Computed values

Al3Ga5NSb7 [Pmm2] by r2SCAN => mass density 5.125 g/cm^3, average nearest-neighbor distance 2.480 Å, lattice constant a 4.204 Å, cell parameter along the b axis 8.505 Å, lattice constant c 11.74 Å, average N-site bond length (4 nearest neighbors) 2.155 Å
Pt2ZrSe6 [P-31m] by r2SCAN+D3(BJ) => mass density 7.361 g/cm^3, average nearest-neighbor distance 2.546 Å, lattice constant a 6.306 Å, lattice constant c 6.257 Å, average Pt-site bond length (6 nearest neighbors) 2.528 Å
AuAgIr8 [P2/m] by r2SCAN => mass density 20.75 g/cm^3, average nearest-neighbor distance 2.690 Å, lattice constant a 4.744 Å, cell parameter along the b axis 2.739 Å, lattice constant c 11.46 Å, interaxial angle β in the conventional cell 98.06 deg
Cu2AgCo9 [P-1], P-1 ordering, 67% unlike pairs by PBEsol => mass density 9.530 g/cm^3, average nearest-neighbor distance 2.434 Å, lattice constant a 4.336 Å, cell parameter along the b axis 6.643 Å, lattice constant c 9.684 Å
TiZr7 [Immm] by r2SCAN => mass density 6.355 g/cm^3, average nearest-neighbor distance 2.911 Å, lattice constant a 3.095 Å, cell parameter along the b axis 9.873 Å, lattice constant c 11.74 Å, average Ti-site bond length (14 nearest neighbors) 3.247 Å
LuMg2SbO6 [R3] by r2SCAN => mass density 6.391 g/cm^3, average nearest-neighbor distance 2.021 Å, lattice constant a 5.278 Å, lattice constant c 14.26 Å, average Lu-site bond length (6 nearest neighbors) 2.226 Å
TiYGe [I4/mmm] by r2SCAN => mass density 5.472 g/cm^3, average nearest-neighbor distance 2.841 Å, lattice constant a 4.060 Å, lattice constant c 15.42 Å, average Ti-site bond length (8 nearest neighbors) 2.821 Å [measured: a = 4.049, c = 15.258 Å (diffraction)]
Pd5VTe [P4/mmm] by r2SCAN => mass density 9.940 g/cm^3, average nearest-neighbor distance 2.728 Å, lattice constant a 3.978 Å, lattice constant c 7.501 Å, average V-site bond length (12 nearest neighbors) 2.769 Å
HgZn4S4Te [Cm] by r2SCAN => mass density 5.364 g/cm^3, average nearest-neighbor distance 2.397 Å, lattice constant a 13.23 Å, cell parameter along the b axis 3.960 Å, lattice constant c 9.810 Å, interaxial angle β in the conventional cell 120.2 deg
InTeBr [C2/m] by r2SCAN+D3(BJ) => mass density 5.442 g/cm^3, average nearest-neighbor distance 2.664 Å, lattice constant a 14.28 Å, cell parameter along the b axis 4.406 Å, lattice constant c 6.807 Å, interaxial angle β in the conventional cell 113.3 deg
CdSiO3 [R-3] by HSE06 => mass density 6.036 g/cm^3, average nearest-neighbor distance 1.865 Å, lattice constant a 4.878 Å, lattice constant c 15.10 Å, average Si-site bond length (6 nearest neighbors) 1.802 Å [measured: CdSiO3 (phase not stated): density = 4.928 g/cm³]
CoVGe [P63mc] by PBEsol => mass density 7.987 g/cm^3, average nearest-neighbor distance 2.359 Å, lattice constant a 3.920 Å, lattice constant c 5.703 Å, min. NN distance for Co 2.323 Å
Co4Rh [I4/m] by PBEsol => mass density 10.05 g/cm^3, average nearest-neighbor distance 2.454 Å, lattice constant a 5.616 Å, lattice constant c 3.547 Å, average Rh-site bond length (12 nearest neighbors) 2.523 Å
In6Sr2Ge [P-3m1] by r2SCAN => mass density 6.252 g/cm^3, average nearest-neighbor distance 3.057 Å, lattice constant a 6.684 Å, lattice constant c 6.431 Å, average Ge-site bond length (6 nearest neighbors) 2.923 Å
Sn3Nb2SSe9 [P3m1] by r2SCAN+rVV10 => mass density 5.852 g/cm^3, average nearest-neighbor distance 2.651 Å, lattice constant a 3.690 Å, lattice constant c 30.91 Å, average Nb-site bond length (6 nearest neighbors) 2.641 Å
Nb4Ti [I4/m] by r2SCAN => mass density 7.827 g/cm^3, average nearest-neighbor distance 2.810 Å, lattice constant a 7.344 Å, lattice constant c 3.300 Å, average Ti-site bond length (8 nearest neighbors) 2.889 Å
Ba3As2Si2 [Immm] by r2SCAN => mass density 4.857 g/cm^3, average nearest-neighbor distance 2.874 Å, lattice constant a 4.651 Å, cell parameter along the b axis 4.896 Å, lattice constant c 18.55 Å, average As-site bond length (2 nearest neighbors) 2.602 Å
Al5CoCu4 [P4/mmm] by PBEsol => mass density 5.925 g/cm^3, average nearest-neighbor distance 2.520 Å, lattice constant a 2.926 Å, lattice constant c 14.66 Å, mean first-shell distance ⟨R⟩ for the Cu site 2.656 Å
GaVGe [P3112] by PBEsol => mass density 7.469 g/cm^3, average nearest-neighbor distance 2.574 Å, lattice constant a 4.767 Å, lattice constant c 6.551 Å, average Ga-site bond length (10 nearest neighbors) 2.689 Å
Ce2NOCl [P2/m] by PBEsol => mass density 6.164 g/cm^3, average nearest-neighbor distance 2.449 Å
Ge2Zn2STe3 [P4/mmm] by r2SCAN => mass density 6.105 g/cm^3, average nearest-neighbor distance 2.661 Å, lattice constant a 4.084 Å, lattice constant c 11.27 Å, average Zn-site bond length (6 nearest neighbors) 2.864 Å
Nb3WAl2B2 [P3m1] by r2SCAN => mass density 7.529 g/cm^3, average nearest-neighbor distance 2.362 Å, lattice constant a 3.147 Å, lattice constant c 13.84 Å, average W-site bond length (3 nearest neighbors) 2.166 Å
MgBa2N6Si6O6 [R-3] by HSE06 => mass density 3.645 g/cm^3, average nearest-neighbor distance 1.754 Å, lattice constant a 7.963 Å, lattice constant c 16.11 Å, average Si-site bond length (3 nearest neighbors) 1.678 Å
N [P63/mmc] by HSE06+D3 => mass density 1.075 g/cm^3, average nearest-neighbor distance 1.102 Å, lattice constant a 3.669 Å, min. NN distance for N 1.102 Å [measured: density = 0.995 g/cm³ (β, hcp, 39 K, X-ray diffraction), a = 4.046, c = 6.629 Å (β, hP4, above 35.6 K)]